Calculated properties

PBEsol run on Sn5GeSi2 (space group I-42m) finished: heat of formation = 0.09 eV per atom
PBE run on NaCl(110) slab, film thickness 6.0 Å finished: ionization energy = 6.09 eV; vs experimental value: NaCl (Fm-3m): ionisation energy = 8.54 eV (photoelectric threshold)
WC run on ordered Hf₀.₅Zr₀.₅O₂ (space group I4₁/a, tetragonal), neutral point defect Zr_Hf, relative to the pure elements, supercell of 24 atoms (remark: doubtful: it includes the strain energy of another functional's geometry) finished: ΔEf = 0.19 eV
PET-OMAD-S (machine-learned potential) run on L12 Au₃Li finished: heat of formation = -0.36 eV per atom
PBE+D3(BJ) run on 8H-SiC finished: calculated largest Eg near the Fermi energy = 1.776 eV, calculated HOMO-LUMO gap = 1.776 eV; vs experimental value: band gap = 2.8 eV (8-layer polytype, optical)
PBE run on La2SO6 (space group C2/c) finished: shortest nearest-neighbor distance = 1.485 Å
PET-OMAD-S (machine-learned potential) run on rutile WO2 (space group P42/mnm), (001) surface, 6.8 Å film finished: E_surf = 1.79 J/m²
PBEsol run on TiCo₆Si₅Ge (space group P6̄m2, hexagonal) finished: heat of formation = -0.58 eV per atom
LDA run on 4H-ZnS, neutral point defect V_S (site 2 of 2), 32-atom simulation cell, Zn-rich chemical potentials (remark: doubtful: it includes the strain energy of another functional's geometry) finished: ΔEf = 2.67 eV
MACE-MPA-0 (machine-learned potential) run on ordered In₀.₇₅Ga₀.₂₅Sb (space group Amm2, orthorhombic) finished: ΘD (elastic) = 191.1 K
r2SCAN+rVV10 run on CdS (space group P3̄m1, trigonal) finished: calculated largest Eg near the Fermi energy = 1.100 eV, calculated HOMO-LUMO gap = 1.100 eV; vs experimental value: CdS (wurtzite, P63mc): band gap = 2.42 eV (at Γ)
PET-MAD-S 1.6 (machine-learned potential) run on AgLiH4N2 (space group Fdd2) (remark: doubtful: it relaxed to a cell whose proportions differ from the given one's by over 8%) finished: heat of formation = -0.22 eV per atom
AM05 run on Hf₃TiC₂N₂ (space group R3m, rhombohedral), point defect Zr_Hf (site 1 of 3), x_Zr = 16.7% finished: density of electronic states g(E) within roughly 0.4 eV on either side of the Fermi level = 0.256 states/eV per atom
PET-OMat-S (machine-learned potential) run on Ni₆Al₅In₄ (space group R3, rhombohedral) finished: cell volume per atom = 15.7 Å3/atom
PBEsol run on Cu₂InGaSe₄ (space group I4̄2m, tetragonal) finished: excess enthalpy over a mechanical mixture of P4̄m2 CuInSe₂ and P4̄m2 CuGaSe₂ = -1.661 meV/atom
PBE run on GeSi₅(100) slab (space group I4̄m2, tetragonal), H-capped slab of thickness 7.8 Å finished: centre-to-centre vertical distance between the film's highest and lowest atoms other than hydrogen = 5.850 Å, d_min (non-H atoms only) = 2.359 Å